Calculated properties

formula; space group; system; expt.; functional; remark; result
Cu2WP2Cl2; Fmm2; sheet, 1 layer; -; r²SCAN+D3(BJ); doubtful; conduction band minimum below the vacuum level 3.7 eV
Ga2Al2SbAs3; R3m; (11-20) surface, 6.2 Å film; -; DFT-LDA; -; VBM depth below vacuum 5.2 eV
In4PAs2Sb; Pmm2; -; -; revTPSS; -; volume per atom 29 Å³/atom
HfZrSi₂O₈; I4̄m2; neutral Hᵢ, supercell of 36 atoms; -; GGA-PBE; doubtful: the moment doesn't fit the electron count, so bands are partly filled on this k-mesh; "M_tot per cell 0.806 μ_B; maximum site-projected spin moment 0.432 μ_B"
wurtzite gallium(III) nitride; P6₃mc; S_N, -0.75% biaxial strain in the (0001) plane, 1/18 doping; -; GGA-PBEsol; -; substitution energy 2.7 eV
H₂P₂ZrO₆; P3̄m1; -; a = 5.418, c = 5.579 Å (diffraction); PBE+D3(BJ); -; "cell parameter a 5.486 Å; lattice constant c 5.353 Å; density 2.989 g/cm3; average nearest-neighbor distance 1.534 Å; average spacing between neighboring layers 5.354 Å"
HfSnS2Se2; P3m1; neutral Sn-on-Se antisite (next to 3 Sn), 24-atom cell; -; DFT-LDA; -; calculated highest occupied to lowest unoccupied eigenvalue gap 0.066 eV
AlIn4GaSe6; -; sheet; -; GGA-PBE; doubtful: the cell and its end members may not have kept one structure; mixing enthalpy ΔH_mix with respect to In₅GaSe₆ and Al₅GaSe₆ in the same 2D structure -0.726 meV atom⁻¹